Computed values

Task: estimate the GGA-PBE result for LiCoF4 (space group #14) (ferromagnetic (001) planes stacked antiferromagnetically).
Answer: volume 11.2 Å³ per atom
As measured, LiCoF4 (P21/c) has a volume of 10.65 Å³/atom (diffraction).

Q: What does GGA-PBEsol give for ordered Zn0.5Cd0.5O (space group #123)?
A: The volume is 11.5 Å³ per atom.

Task: estimate the PET-OMat-S (machine-learned potential) result for ZrO2 (space group Pbca).
Answer: volume 13.6 Å³ per atom
When ZrO2 (P21/c) is measured, the volume is 11.88 Å³/atom (diffraction).

Q: What does LDA give for SrPbZr2O6 (space group #25)?
A: The volume is 14.0 Å³ per atom.

Q: What does PET-MAD-S 1.6 (machine-learned potential) give for LuRu3Si2 (space group #191)?
A: The volume is 15.5 Å³ per atom.

Q: What does GFN1-xTB (tight binding) give for Al2PAs (space group P3m1)?
A: The volume is 21.4 Å³ per atom.

Q: What does GGA-PBEsol give for MoCo2B4 (space group Immm) (-1.5% biaxial strain in the (010) plane)?
A: The volume is 7.9 Å³ per atom.
When unstrained MoCo2B4 (Immm) is measured, the volume is 8.34 Å³/atom (diffraction).

Task: estimate the AM05 result for RuNiSi4 (space group R-3m) (at 6 GPa).
Answer: volume 13.4 Å³ per atom

Task: estimate the LDA result for MgInGe (space group #216).
Answer: volume 23.2 Å³ per atom

Task: estimate the PW91+U result for kesterite Cu2ZnSnSe4.
Answer: volume 23.9 Å³ per atom
When Cu2ZnSnSe4 (I-42m) is measured, the volume is 22.93 Å³/atom (diffraction).

Task: estimate the GGA-PBE result for MnSn2 (space group #140) (+1% [100] uniaxial strain).
Answer: volume 19.9 Å³ per atom
As measured, unstrained MnSn2 (I4/mcm) has a volume of 20.13 Å³/atom (diffraction).

Q: What does GGA-PBE give for GeSi2 (space group P-3m1)?
A: The volume is 21.4 Å³ per atom.

Task: estimate the rigid-ion Morse (force field) result for SnGeO4 (space group Pmn21).
Answer: volume 10.6 Å³ per atom

Task: estimate the GGA-PBE result for Ga5AlN6 (space group #157) (+2% [11-20] uniaxial strain).
Answer: volume 11.7 Å³ per atom

Q: What does AM05 give for Li2NbBiO6 (space group #146)?
A: The volume is 12.2 Å³ per atom.

Task: estimate the non-SCC DFTB (tight binding) result for SiO2 (space group #182) (biaxially strained by +0.75% in the (11-20) plane).
Answer: volume 14.9 Å³ per atom
In experiments on unstrained SiO2 (P3221), the volume is 12.56 Å³/atom (298 K, diffraction).

Task: estimate the MACE-MPA-0 (machine-learned potential) result for Mn2PtCo (space group #12) (at 7.5 GPa).
Answer: volume 12.3 Å³ per atom

Q: What does r²SCAN+D3(BJ) give for PbHgSe2 (space group #156)?
A: The volume is 32.3 Å³ per atom.

Task: estimate the MACE-MPA-0 (machine-learned potential) result for Zn2SnSiO6 (space group #146).
Answer: volume 10.2 Å³ per atom

Q: What does GGA-PBE give for MgGeN2 (space group #160) (biaxially strained by +1.5% in the (0001) plane)?
A: The volume is 12.9 Å³ per atom.

Q: What does GGA-PBE give for Rh3Cu3Al2 (space group #166) (at 2 GPa)?
A: The volume is 13.5 Å³ per atom.

Task: estimate the LDA result for ordered Hg0.5Zn0.5S (space group #156).
Answer: volume 21.6 Å³ per atom

Task: estimate the GGA-PBEsol result for ordered Ge0.25Sn0.375Si0.375 (space group #160) (at 1 GPa).
Answer: volume 25.5 Å³ per atom

Q: What does LDA give for SnPbO2 (space group #8) (remark: doubtful)?
A: The volume is 17.2 Å³ per atom.